DFT results

crystal & space group & system & method & remark & result & experimental value \\
\hline
Ga$_2$AsBi & R3m & (11-20) face, thickness t = 4.2 Å & LDA & - & mean nearest-neighbour distance 2.459 Å; extent of the slab's atomic coordinates along the surface normal 3.043 Å; minimum distance between any two atoms 2.382 Å & - \\
Cd$_3$MgZn$_4$S$_5$Se$_3$ & Cm & - & PET-MAD-S 1.6 (machine-learned potential) & - & V/N 23.2 A^3/atom & - \\
BN & F-43m & - & PBEsol & - & E$_{form}$ -1.39 eV per atom & formation enthalpy = -266.1 kJ/mol (cubic (c-BN), 298 K) \\
A-type Y2O3 & P-3m1 & - & r2SCAN & - & calculated minimum direct band gap 5.059 eV & Y2O3 (Ia-3): band gap = 5.6 eV (approximate value) \\
ordered GaSe$_{0.5}$S$_{0.5}$ & R3m & isolated sheet, thickness of 2 layers & r2SCAN+D3(BJ) & doubtful & IP 5.70 eV & - \\
potassium rubidium cadmium chloride KRb₃Cd₄Cl₁₂ & #229 & - & MACE-MPA-0 (machine-learned potential) & - & frequency of the highest optical mode at Γ in the computed cell 267.7 1/cm & - \\
ordered WSe$_{1.5}$S$_{0.5}$ & Cm & isolated sheet, number of layers: 1 & r2SCAN+D3(BJ) & - & mean nearest-neighbour distance 2.466 Å; thickness excluding van der Waals radii 3.420 Å; lattice parameter along the a axis 6.533 Å; b-axis lattice constant 11.32 Å & - \\
PdNiAgIn$_2$ & P3m1 & - & SevenNet-0 (machine-learned potential) & - & E$_{form}$ -0.23 eV per atom & - \\
Si$_4$C$_3$Ge & P-43m & point defect v$_\text{Ge}^{0}$, calculated in a cell of 64 atoms & r2SCAN & doubtful & D(E) averaged from about 0.4 eV below to about 0.4 eV above E$_F$ 0.043 states/eV per atom & - \\
TaNb3P4 & C2 & - & MACE-MPA-0 (machine-learned potential) & - & V/N 15.5 A^3/atom & - \\
cubic ScN & - & - & PBEsol & - & frequency of the highest optical mode at Γ in the computed cell 536.2 1/cm & - \\
Li$_2$CdPb & Fm-3m & point defect Al$_\text{Cd}$, 1 out of 8 & PBE & - & substitution energy E$_{sub}$ 0.44 eV & - \\
WSeTe & P-3m1 & isolated sheet, thickness of 2 layers & LDA & - & energy of cleavage 0.24 J/m2 & - \\
ZrPtSi2 & Pmc21 & (010) surface, 13.8 Å film & PBEsol & - & surface energy 2.53 J/m2 & - \\
CuPt-type In$_{0.5}$Ga$_{0.5}$P & - & point defect Ga$_\text{In}^{0}$, 28-atom supercell, elemental reference states & MS2 & doubtful: it includes the strain energy of another functional's geometry & energy of formation -0.60 eV & - \\
tetragonal rutile SnO$_2$ & - & - & LDA & - & V/N 11.7 A^3/atom & volume = 11.92 Å³/atom (diffraction) \\
Cd$_2$HgZn$_2$S$_5$ & R3m & point defect Ag$_\text{Zn}$ (site 2 of 2), 1 out of 8 & PBEsol & - & substitution energy E$_{sub}$ 2.08 eV & - \\
PdTe & - & slab model of the (11-20) surface, approximately 10 Å thick, with Pt on the outermost Pd sites & HSE06 & - & WF 4.99 eV & - \\
AuCu3 & - & (111) film, about 11 Å thick, with Ag for the outermost Cu & PW91 & - & WF 4.81 eV & - \\
TiZrCN & R3m & point defect Si$_\text{C}$, 1 out of 7 & r2SCAN & - & substitution energy E$_{sub}$ 3.62 eV & - \\
Bi$_3$SbTe$_6$ & Pm & isolated sheet, number of layers: 1 & PBE+D3(BJ) & - & IP 5.23 eV & - \\
zinc-blende GaAs & F-43m & (110) face, thickness t = 4.0 Å & PBE+D3(BJ) & - & electron affinity 3.67 eV & electron affinity = 4.07 eV (single crystal, (110) face, photoelectric threshold minus gap) \\
ZnFeNiO$_4$ & Imma & point defect v$_\text{O}^{0}$ (next to 1 Fe, 2 Ni and 1 Zn), 28-atom supercell, elemental reference states & PBE & - & energy of formation 3.06 eV & - \\
ordered GaP$_{0.6}$As$_{0.4}$ & R3m & - & HSE03 & - & calculated band gap 1.58 eV & GaP0.6As0.4 (alloy, F-43m): band gap = 2.1 eV (300 K) \\
α-CsCl & Pm-3m & point defect Br$_\text{Cl}$, 1 out of 16 & PBE & - & substitution energy E$_{sub}$ 0.27 eV & - \\
Au$_5$CuSn$_6$ & P-3m1 & point defect v$_\text{Sn}^{0}$ (site 1 of 3), 36-atom supercell, elemental reference states & PW91 & doubtful: it includes the strain energy of another functional's geometry & energy of formation 1.20 eV & - \\
InI & - & slab model of the (001) surface, approximately 12 Å thick, with Tl on the outermost In sites & PBEsol & - & calculated minimum direct band gap 1.558 eV & - \\
Sn3SiS4Se4 & P1 & - & PBEsol & - & ρ 4.122 g cm⁻³; mean nearest-neighbour distance 2.343 Å; lattice parameter along the a axis 6.340 Å; b-axis lattice constant 6.425 Å; c lattice constant 8.296 Å; average distance from Si to its 4 nearest neighbors 2.173 Å & - \\
Ag$_2$GeS$_3$ & Cmc2$_1$ & (010) face, thickness t = 3.5 Å & PBE & - & mean nearest-neighbour distance 2.272 Å; extent of the slab's atomic coordinates along the surface normal 1.926 Å; minimum distance between any two atoms 2.165 Å & - \\
2H-PbI2 & P-3m1 & sheet, 3 layers & PET-MAD-S 1.6+D3(BJ) (machine-learned potential) & - & energy of cleavage 0.19 J/m2 & - \\
Ag$_4$Zn$_2$Si$_2$S$_5$O$_3$ & P1 & - & r2SCAN & - & directionally averaged hole effective mass (harmonic mean) 1.274 m0; enthalpy of mixing ΔH$_{mix}$ from the Pc end members Ag$_2$ZnSiO$_4$ and Ag$_2$ZnSiS$_4$ 9.356 meV/atom & - \\
zinc-blende InSb & F-43m & (110) face, thickness t = 7.0 Å & HSE06+D3(BJ) & - & IP 4.97 eV & ionisation energy = 4.77 eV (single crystal, (110) face, 300 K, p-type, 5e14 cm-3, photoelectric emission) \\